When Cu1 Ni1 Ti1 (space group #107) (-1% uniaxial strain along [110]) is calculated with vdW-DF2, the density of states within about 0.2 eV of the Fermi energy is 0.535 states/eV per atom, the average electron speed at the Fermi level is 3.321 10⁵ m/s, the energy difference ΔE with respect to the unstrained lattice is 0.854 meV atom⁻¹ and the uniaxial stress (+ tensile, − compressive) is -1.955 GPa. When TiNbCo4Al2 (space group P-4m2) (+0.5% biaxial strain in the (001) plane) is calculated with DFT-PBEsol (remark: doubtful: the average over energy may be far from the value at the Fermi level itself, and can even change the other way), the density of states within about 0.2 eV of the Fermi energy is 0.899 states/eV per atom. When MoSb2 (space group Pnnm) (-1.6% biaxial strain in the (001) plane) is calculated with DFT-PBE, the density of states within about 0.2 eV of the Fermi energy is 0.717 states/eV per atom. When Ru2Al3 (space group I4/mmm) is calculated with DFT (LDA), the density of states within about 0.2 eV of the Fermi energy is 0.270 states/eV per atom. When TiAl3-type NbGa₃ (at 15 GPa) is calculated with DFT-PBE, the density of states within about 0.2 eV of the Fermi energy is 0.146 states/eV per atom. When C1 Fe1 O2 Sr1 (space group #123) is calculated with revTPSS, the density of states within about 0.2 eV of the Fermi energy is 0.322 states/eV per atom, the spin polarisation in the vicinity of the Fermi level is 5.04 % and the max. atomic spin moment ms is 2.165 μB. When Ba2 F3 N3 Ti2 (space group #8) is calculated with DFT-r2SCAN (remark: doubtful), the density of states within about 0.2 eV of the Fermi energy is 0.254 states/eV per atom. When fcc gold is calculated with rVV10, the density of states within about 0.2 eV of the Fermi energy is 0.298 states/eV per atom, the average electron speed at the Fermi level is 13.13 10⁵ m/s, the Hill shear modulus is 17.92 GPa, the isotropic Young's modulus in the Voigt–Reuss–Hill (VRH) scheme is 51.48 GPa, the C11 is 148.9 GPa and the C12 is 128.8 GPa. In the lab, it shows a shear modulus of 28.5 GPa (fcc), a Young's modulus of 79 GPa, a C11 of 186 GPa (fcc) and a C12 of 157 GPa (single crystal, 298 K, adiabatic).